Calculated properties

Formula & Symmetry & measured & Functional & E_form [eV/atom] \\
\hline
Li4Pd3As & I4/mmm, No. 139 & - & r²SCAN & -0.5 \\
Sc7O2N5 & P-1, No. 2 & - & r²SCAN & -2.6 \\
CuNb2BSe2 & P3m1, No. 156 & - & r²SCAN & -0.7 \\
Ba2RuH6 & Fm-3m, No. 225 & - & r²SCAN & -0.7 \\
Li2GaGeO3N & Ama2 & - & HSE & -1.7 \\
CsSnSb & Pnma, No. 62 & - & r²SCAN & -0.4 \\
Hf3Mo4S14 & P312, No. 149 & - & r2SCAN+rVV10 & -1.3 \\
GeMo4Se8 & F-43m, No. 216 & - & r2SCAN+rVV10 & -0.6 \\
MgSiXe4F14 & I4, No. 79 & - & r2SCAN+rVV10 & -1.8 \\
BP & P63mc, No. 186 & BP (F-43m): formation enthalpy = -115 kJ/mol (give or take 0.024, from β-rhombohedral boron and white phosphorus, at 298 K, by fluorine combustion calorimetry) & HSE & -0.5 \\
MgCu6Ga6 & Immm & - & r²SCAN & -0.1 \\
GaAl2Si4As3 & R3m & - & r2SCAN+rVV10 & -0.3 \\